Calculated properties

| compound | symmetry | case | method | remark | result | experiment |
|---|---|---|---|---|---|---|
| Cs$_2$Zn$_2$STe$_2$ | C2/m | - | GGA-PBEsol | - | computed smallest direct gap 1.684 eV | - |
| NpIn$_3$ | Pm-3m | Np-site Y, sublattice concentration 1/8 | HSE06+SOC | doubtful: the moment doesn't fit the electron count, so bands are partly filled on this k-mesh | computed widest gap near the Fermi level 0.867 eV; net spin moment of the cell 3.661 μB; largest spin moment on one atom 3.537 μB; largest orbital moment on one atom, in size 5.156 μB | - |
| Cu$_2$Al$_3$ | P-3m1 | Cu-site Zr, sublattice concentration 1/18 | HSE | - | substitution energy 1.43 eV | - |
| Ba$_4$Pb$_2$Bi$_5$ | P2/m | - | GGA-PBEsol | - | transverse speed of sound in a polycrystal 1.382 km/s; elastic Debye temperature 137.6 K | - |
| zinc diarsenide | I4$_1$22 | - | HSE | - | computed widest gap near the Fermi level 1.094 eV; computed gap between filled and empty levels 1.094 eV | ZnAs2 (P21/c): band gap = 1.05 eV (a direct gap, at an unstated temperature, from exciton absorption spectra) |
| Au$_3$In$_2$Bi | Cmcm | (010) slab, slab thickness = 11.5 Å | HSE | - | work function 4.01 eV | - |
| HfFe$_2$Al | P4/mmm | - | SevenNet-0 (machine-learned potential) | - | elastic constant C44 62.94 GPa; Poisson's ratio (Hill average) 0.341 | - |
| Cs$_2$K$_2$OsO$_4$ | C2/m | Os-site Sb, sublattice concentration 1/4 | GGA-PBEsol | - | substitution energy 0.37 eV | - |
| VRh$_5$ | Cmmm | (010) slab, slab thickness = 22.5 Å | LDA (VWN) | doubtful: it includes the strain energy of another functional's geometry | surface energy 2.70 J/m² | - |
| La$_5$Zn$_3$ | P4/mmm | Zn-site Al (site 1 of 2), sublattice concentration 1/12 | PET-MAD-S 1.6 (machine-learned potential) | - | substitution energy -0.26 eV | - |
| TlHfS$_2$F | P2$_1$/m | - | GGA-PBEsol | without LO-TO splitting | top optical phonon 511 cm⁻¹ | - |
| AgPbSeF | P4/nmm | (100) slab, slab thickness = 8.2 Å | HSE | - | mean distance to the nearest neighbour 2.459 Å; distance between the film's outermost nuclei 6.449 Å; shortest distance between two atoms 2.225 Å | - |
| Ba$_2$Ir$_3$O$_8$ | C2/m | - | EV93 | doubtful: the average over energy may be far from the value at the Fermi level itself, and can even change the other way | density of states within about 0.4 eV of the Fermi level 0.462 states/eV per atom | - |
| Ru$_8$SiGe$_7$ | R3 | - | N12 | doubtful: it includes the strain energy of another functional's geometry | energy of mixing from RuSi and RuGe in the P213 structure 4.249 meV/atom | - |
| Ga$_3$Al$_3$N$_4$As$_2$ | P3m1 | neutral As-site vacancy (next to 3 Al and 1 Ga), 36-atom supercell | SCAN+rVV10 | - | density of states within about 0.4 eV of the Fermi level 0.099 states/eV per atom | - |
| Ti$_2$Ge | P4/nmm | (100) slab, slab thickness = 11.0 Å | optB88-vdW | - | density of states within about 0.2 eV of the Fermi level 1.288 states/eV per atom | - |